formula & space group & case & experiment & functional & result \\
\hline
KO$_{2}$Sm & P6$_{3}$/mmc, #194 & - & - & SCAN & density of states within about 0.2 eV of the Fermi level 1.387 states/eV per atom; spin polarisation near the Fermi level 95.86 %; largest spin moment on one atom 4.916 μB \\
As$_{5}$Ga$_{5}$InSb & P3m1, #156 & (0001) biaxial strain, ε = -1.2% & - & DFT (LDA) & volume 23.5 Å³ per atom \\
CdGa$_{4}$MgO$_{8}$ & F-43m, #216 & (001) biaxial strain, ε = +2% & - & DFT (PBEsol) & calculated smallest direct gap 1.899 eV \\
Al$_{5}$Cu$_{3}$Pt$_{2}$ & P4/mmm, #123 & (001) biaxial strain, ε = +0.75% & - & DFT (r2SCAN) & energy relative to the unstrained cell 1.008 meV/atom; mean in-plane stress, positive in tension 1.408 GPa \\
GeSi$_{3}$ & P-6m2, #187 & +1.5% equibiaxial strain in (11-20), other strain components zero & - & Tersoff (force field) & energy relative to the unstrained cell 6.225 meV/atom; mean in-plane stress, positive in tension 3.120 GPa \\
Ga$_{2}$NP & P-4m2, #115 & P = 2 GPa & - & HSE06+D3(BJ)-ATM & calculated band gap 0.33 eV \\
AlB$_{3}$N$_{4}$ & Pmm2, #25 & P = 3 GPa & - & HSE06@PBE & calculated smallest direct gap 3.980 eV \\
Cu7In3 & C2 & +1% uniaxial strain along [010] & unstrained Cu7In3 (P-1): volume 14.67 Å³/atom (diffraction) & PET-OMAD-S (machine-learned potential) & volume 14.3 Å³ per atom \\